Calculated properties

1. NbCr3C4 (Pm-3m): HISS calculated Eg 0.0 eV
2. Ba4N2FBr (R-3m): DFT-LDA calculated Eg 0.9 eV
3. WO3 (Pbcn), -0.5% uniaxial strain along [100]: HSE06 hybrid DFT calculated Eg 2.7 eV; vs measured: unstrained WO3 (P21/c): band gap 2.76 eV
4. ZrHgSe2 (R3m): HSE06 hybrid DFT calculated Eg 0.5 eV
5. Pt5Au (P4/mmm), (001) plane strained biaxially by +1.2%: HSE06 hybrid DFT calculated Eg 0.0 eV
6. TaW (P4/nmm): HSE12s calculated Eg 0.0 eV
7. FeC2N2S2 (P-1): rVV10+SOC calculated Eg 0.3 eV; vs measured: FeC2N2S2 (C2/m): band gap 3.2 eV (powder, diffuse reflectance)
8. Na2ZnGeS3Te (Cm), lattice fixed to that of Ag2ZnGeS3Te: r2SCAN meta-GGA calculated Eg 1.4 eV
9. ZnIn4N4S (R3m), (0001) plane strained biaxially by +1%: DFT (PBEsol) calculated Eg 0.0 eV
10. V3Mo5 (P4/mmm), external pressure of 12 GPa: HSE12s+SOC calculated Eg 0.0 eV
11. CaRuNiSi2 (I-4m2): LAK calculated Eg 0.0 eV
12. BaAs2P (C2/m): HSE06 hybrid DFT calculated Eg 1.0 eV
13. Ca2IrNi (R3m): HSEsol calculated Eg 0.0 eV
14. ZrAuGa (F-43m): WC calculated Eg 0.6 eV
15. LaYGa2Zn2 (P-3m1): HSEsol calculated Eg 0.0 eV
16. CaZnAsCl (R-3m): DFT-LDA calculated Eg 0.8 eV